Calculated properties

formula & space group & experimental value & method & remark & energy of formation [eV per atom] \\
\hline
Pb3O4 (lead oxide) & Pbam & Pb3O4 (P42/mbc): formation enthalpy -718.6 kJ/mol (298 K, Kubaschewski thermochemical tables) & r2SCAN & - & -1.17 \\
PdCrO4 (palladium chromium oxide) & I4_1md & - & r2SCAN+rVV10 & doubtful: it includes the strain energy of another functional's geometry & -1.35 \\